Simulation summary

DFT (r2SCAN) gives Ce6Mg23Si (space group Fm-3m) a bulk modulus of 39 GPa.

DFT (r2SCAN) gives TaRh6Pt2 (space group C2/m) a bulk modulus of 278 GPa.

r2SCAN+rVV10 predicts that La2AsP (space group R-3m) has a bulk modulus of 75 GPa.

DFT (r2SCAN) gives ZrRh3Al2 (space group P4/mmm) a bulk modulus of 199 GPa.

DFT (r2SCAN) gives V3Mo3Ge2 (space group R32) a bulk modulus of 229 GPa.

DFT (r2SCAN) predicts that shandite Co3InSnS2 has a bulk modulus of 113 GPa.

r2SCAN+rVV10 gives Sr2CaIn2Bi4 (space group C2/m) a bulk modulus of 27 GPa.

DFT (r2SCAN) predicts that Ba3Sc2Ge4O14 (space group C2) has a bulk modulus of 95 GPa.

DFT (r2SCAN) predicts that TaW4Ir5 (space group P4/mmm) has a bulk modulus of 346 GPa.

DFT (r2SCAN) gives Ba2MgPd3As4 (space group P-4m2) a bulk modulus of 77 GPa.

DFT (r2SCAN) predicts that TaV2Rh (space group Ama2) has a bulk modulus of 232 GPa.

r2SCAN+rVV10 gives Na2SiO2(OH)2·5H2O (space group P2_1) a bulk modulus of 38 GPa.

DFT (r2SCAN) predicts that Sc3Ag2Ga4 (space group C2/m) has a bulk modulus of 91 GPa.

DFT (r2SCAN) predicts that WNiPt (space group Imm2) has a bulk modulus of 297 GPa.

DFT (r2SCAN) gives SrAgGa2Al (space group I-4m2) a bulk modulus of 64 GPa.

DFT (r2SCAN) gives Mg4Zr (space group I4/mmm) a bulk modulus of 50 GPa.

DFT (r2SCAN) gives ScMnFeGe2 (space group I-4m2) a bulk modulus of 96 GPa.

DFT (r2SCAN) predicts that Zr2NbB6 (space group P6/mmm) has a bulk modulus of 259 GPa.

DFT (r2SCAN) gives niobium indium carbide MAX phase a bulk modulus of 170 GPa.

DFT (r2SCAN) gives MgAg6Sn (space group P4/mmm) a bulk modulus of 89 GPa.

DFT (r2SCAN) gives WMo5 (space group Cmmm) a bulk modulus of 281 GPa.

r2SCAN+U gives Ba3Fe2RuO9 (space group P6_3mc) a bulk modulus of 126 GPa.

r2SCAN+rVV10 predicts that germanium telluride (space group Pmmn) has a bulk modulus of 36 GPa. Experimentally, GeTe (R3m) has a bulk modulus of 36.7 GPa (resonant ultrasound spectroscopy at room temperature).

DFT (r2SCAN) gives Sr3Tc2O7 (space group I4/mmm) a bulk modulus of 157 GPa.